{"formula": "Br1 Ni1 S1", "case": "2D sheet", "xc": "DFT (LDA)", "E_vac − E_F [eV]": 5.5}
{"formula": "Bi2 In2 Pt1", "sg": "C2/c, no. 15", "case": "+1.2% biaxial strain in the (001) plane", "xc": "DFT (PBE)", "remark": "doubtful", "density of states within about 0.2 eV of the Fermi energy [states/eV per atom]": 0.499}
{"formula": "Mg3ZnSe4", "sg": "Pm-3m", "xc": "PET-OMat-S (machine-learned potential)", "remark": "without LO-TO splitting", "highest-frequency Γ mode without LO–TO splitting [cm⁻¹]": 212}
{"formula": "N3 P1 Zr1", "sg": "Amm2, no. 38", "xc": "GLLB-SC", "CBM effective mass [m_e]": 0.60}
{"formula": "FeAsI", "sg": "Pmn21", "xc": "SevenNet-0 (machine-learned potential)", "E_form [eV/atom]": -0.1}
{"formula": "Cd1 S3 Zn2", "sg": "P3m1, no. 156", "case": "on the lattice of CdZn2Se3", "xc": "HSE06@PBE", "calculated minimum direct band gap [eV]": 2.208}
{"formula": "Sc2InAl2N5", "sg": "C2/m", "xc": "DFT (PBEsol)", "V/N [Å^3/atom]": 10}
{"formula": "Co2 Fe5 Ni2 Pt1", "sg": "P4/mmm, no. 123", "xc": "PET-OMat-S (machine-learned potential)", "lowest optical phonon frequency at Γ (imaginary shown as negative) [cm⁻¹]": 69.47}
{"formula": "ordered Mg0.5Hg0.5Se", "sg": "R3m, no. 160", "xc": "vdW-DF-C09", "calculated electronic band gap [eV]": 0.4}
{"formula": "ordered TiS0.5SeTe0.5", "sg": "P-3m1, no. 164", "xc": "PBE+D3(BJ)", "density of states within about 0.4 eV of the Fermi energy [states/eV per atom]": 0.605}
{"formula": "moganite (SiO2)", "case": "+1% uniaxial strain along [001]", "lab value": "unstrained SiO2 (C2/c): volume 12.67 Å³/atom (298 K, diffraction)", "xc": "DFT (r2SCAN)", "V/N [Å^3/atom]": 13}
{"formula": "Pb1 S3 Sn4 Te2", "sg": "R3m, no. 160", "xc": "PET-OMat-S (machine-learned potential)", "remark": "without LO-TO splitting", "highest-frequency Γ mode without LO–TO splitting [cm⁻¹]": 208}
{"formula": "ordered Ta0.5Nb0.5As0.5P0.5", "sg": "Imm2, no. 44", "case": "at 2.5 GPa", "xc": "LAK", "density of states within about 0.2 eV of the Fermi energy [states/eV per atom]": 0.147}
{"formula": "Bi2Se2Te", "case": "sheet, +0.75% biaxial strain in its plane", "xc": "DFT (PBE)", "energy relative to the unstrained structure [meV atom⁻¹]": 0.614, "mean in-plane 2D stress (positive = tensile) [N/m]": 0.541}
{"formula": "Li1 O3 Ta1", "sg": "R-3c, no. 167", "lab value": "Li1 O3 Ta1 (R3c): volume 10.57 Å³/atom (293 K, diffraction)", "xc": "DFT (PBEsol)", "V/N [Å^3/atom]": 11}
{"formula": "Bi1 Ca4 Li2 Pb1", "sg": "R-3m, no. 166", "xc": "PET-OMAD-S (machine-learned potential)", "V/N [Å^3/atom]": 28}